Compound & Symmetry & System & Functional & Remark & Result & experimental value \\
\hline
SnSi$_4$Ge$_5$ & No. 8 & neutral Si-on-Ge antisite defect (site 3 of 5), 30-atom supercell, referenced to the pure elements & PBEsol & - & defect formation energy 0.0 eV & - \\
CsRbSb2O6 & Fm-3m & - & BLYP & - & energy of formation -1.2 eV per atom & - \\
CrSi & P213 & - & PET-OMat-S (machine-learned potential) & - & volume 12 Å³ per atom & volume = 12.33 Å³/atom (diffraction) \\
W$_3$GeSi$_5$ & No. 8 & Al-for-Si substitution (site 1 of 5), 1 out of 15 & r²SCAN & - & density of states within about 0.4 eV of the Fermi level 0.158 states/eV per atom & - \\
ZnBa$_2$S$_3$ & No. 62 & - & PBE0@PBE & - & computed band gap 3.8 eV & band gap = 3.18 eV (powder, optical absorption spectrum) \\
orthorhombic NiGe & Pnma & (010) surface, 5.2 Å film & LDA & - & surface energy 1.9 J/m² & - \\
LiCu2P2 & I4/mmm & S substituting for P, 10% S & PBE & - & lattice constant a 3.933 Å; lattice constant c 9.567 Å; mean distance from the doped site to its 5 nearest neighbours 2.418 Å; change in volume per atom 1.245 % & - \\
wurtzite SiGe & - & P-for-Ge substitution, 1 out of 24 & r²SCAN & doubtful & substitution energy 0.5 eV & - \\
SnCd2Se2Te & P3m1 & As substituting for Se (next to 3 Cd and 3 Sn), 1 in 8 & PBEsol & - & lattice constant a 4.125 Å; lattice constant c 10.11 Å; mean distance from the doped site to its 6 nearest neighbours 2.835 Å; change in volume per atom -0.930 % & - \\
Sn$_4$S$_5$Se$_2$Te & No. 8 & neutral vacant S site (site 3 of 4), 24 atoms/cell & PBE & - & mean outward shift of the defect site's first shell of neighbours 0.093 Å; largest shift of a host atom 0.518 Å & - \\
(11$\bar{2}$0)-oriented AlGa$_2$AsSb$_2$ surface & No. 156 & thickness t = 8.5 Å & r²SCAN & - & surface energy 0.6 J/m² & - \\
Ga2Al3As5 & P1 & neutral Al-on-Ga antisite (site 1 of 2), 30-atom cell & PBEsol & - & mean outward shift of the defect site's first shell of neighbours -0.005 Å; largest shift of a host atom 0.006 Å & - \\
NbWS4 & Cm & sheet, 2 layers & optB86b-vdW & - & density of states within about 0.2 eV of the Fermi level 0.466 states/eV per atom & - \\
(001)-oriented cubic Na$_3$SbSe$_4$ surface & No. 217 & thickness t = 14.8 Å & PBEsol & - & surface energy 0.2 J/m² & - \\
(111)-oriented alpha-Ta surface & - & thickness t = 8.5 Å & PBE & - & density of states within about 0.2 eV of the Fermi level 1.252 states/eV per atom & - \\
GaIn$_2$Al$_2$P$_5$ & No. 6 & - & PBE & - & volume 23 Å³ per atom & - \\
Ca4SiGe & P4/mmm & (101) surface, 12.3 Å film & PBEsol & - & surface energy 0.5 J/m² & - \\
(100)-oriented MnKP surface & No. 129 & thickness t = 5.7 Å & PBE & not the ground state & mean distance to the nearest neighbour 2.584 Å; distance between the film's outermost nuclei 4.434 Å; shortest distance between two atoms 2.213 Å & - \\
Ti$_3$ScN$_4$ & No. 166 & - & PET-OMat-S (machine-learned potential) & - & shear modulus (Hill average) 164.3 GPa; Young's modulus (Hill average) 404.7 GPa; elastic constant C11 462.6 GPa; elastic constant C12 139.1 GPa; elastic constant C13 150.4 GPa; elastic constant C33 458.7 GPa & - \\
Ta$_2$LiNaO$_6$ & No. 146 & - & r²SCAN+rVV10 & - & mean electron mass 2.48 electron masses & - \\
InSc$_4$Y$_2$N$_7$ & No. 107 & - & WC & - & computed gap between filled and empty levels 0.060 eV & - \\
MoSTe & No. 164 & - & HSE03 & doubtful: the step to a band edge, which was taken from another method's bands, may not hold here & computed gap between filled and empty levels 0.000 eV & - \\
(0001)-oriented hcp Cu surface & - & thickness t = 6.2 Å & PBE & doubtful & density of states within about 0.2 eV of the Fermi level 0.358 states/eV per atom & - \\
1T-HfS$_2$ & No. 164 & -3% biaxial strain in the (0001) plane & PBE+D3(BJ) & - & lattice constant a 3.497 Å; lattice constant c 5.808 Å & unstrained HfS2 (1T, P-3m1): a = 3.63 Å \\
CaTa2O6 & P42/mnm & (100) surface, 4.9 Å film & PBE & - & ionization potential 7.7 eV & - \\
SnSi$_4$C$_3$Ge$_2$ & No. 156 & - & GFN1-xTB (tight binding) & - & density of states within about 0.4 eV of the Fermi level 0.139 states/eV per atom & - \\
CsTlClI & P4mm & (110) surface, 6.8 Å film & r²SCAN & - & electron affinity 1.3 eV & - \\
SnGeSe2 & Pmc21 & sheet, 3 layers & HSE06@PBE & doubtful & electron affinity 4.1 eV & - \\
Bi$_2$Sb$_2$Se$_3$Te$_3$ & - & neutral Se-on-Sb antisite defect (3-fold site) in a sheet, 20 atoms/cell & PBEsol & doubtful & work function 5.3 eV & - \\
CuSc$_3$S$_3$Se$_2$ & No. 189 & - & PBE & - & bulk modulus 45 GPa & - \\
Ge$_2$N$_2$O & No. 44 & - & r²SCAN & - & volume 14 Å³ per atom & Ge2N2O (Cmc21): volume = 13.68 Å³/atom (diffraction) \\
AuZr$_2$ & No. 139 & - & MACE-MPA-0 (machine-learned potential) & - & energy of formation -0.4 eV per atom & - \\